First-principles data

formula  space group  case  theory  remark  result  measured
PdSb2  Fm-3m, #225  -  SevenNet-l3i5 (machine-learned potential)  -  cell volume per atom 24.5 Å³ per atom  PdSb2 (Pa-3): volume 22.51 Å³/atom (diffraction)
Ga2CuLaMg  I-4m2, #119  -  LAK  doubtful: it includes the strain energy of another functional's geometry  formation energy from the elements -0.46 eV per atom  -
AgSbSe  Pmn2_1, #31  -  PET-OMat-S (machine-learned potential)  -  Hill-averaged shear modulus GH 9.61 GPa; polycrystalline Young's modulus (Hill) 27.19 GPa; Poisson's ratio (Hill) 0.415; aggregate compressional wave velocity VP 3.149 km/s; transverse wave speed cT in a polycrystalline solid 1.200 km/s; Debye temperature from elastic constants 137.5 K  -
CdSiPBi  I2_12_12_1, #24  +1.2% uniaxial strain along [010]  AM05  -  calculated Eg 0.00 eV  -
BaMnWO6  P312  +2% uniaxial strain along [11-20], other dimensions held  HSE06  without LO-TO splitting  ω_max(Γ) 810 cm^-1  -
cubic InN  -  -1.6% biaxial strain in the (001) plane  PET-OMat-S+D3(BJ) (machine-learned potential)  -  lowest q = 0 optical phonon frequency ν_opt (minus sign if imaginary) 452.1 cm^-1  -
Li2ZrO3  Cmmm  -  WC  without LO-TO splitting  ω_max(Γ) 629 cm^-1  -
GaZnLa  Ima2, #46  -  PBEsol  without LO-TO splitting  ω_max(Γ) 193 cm^-1  -
NiMoTa2  P4/mmm, #123  -  r2SCAN  doubtful: differences from other cells or methods may come from unequal k-meshes, smearings or other settings  lowest q = 0 optical phonon frequency ν_opt (minus sign if imaginary) 93.81 cm^-1  -
SrO  P63/mmc  started as P63/mmc  TM  -  cell volume per atom 20.4 Å³ per atom  SrO (Fm-3m): volume 14.99 Å³/atom (diffraction)
K2RbP  Fm-3m, #225  -  BEEF-vdW  without LO-TO splitting  ω_max(Γ) 122 cm^-1  -
ordered Mg0.25Zn0.75Te  P-43m, #215  -  PBEsol  -  εs 10.7  -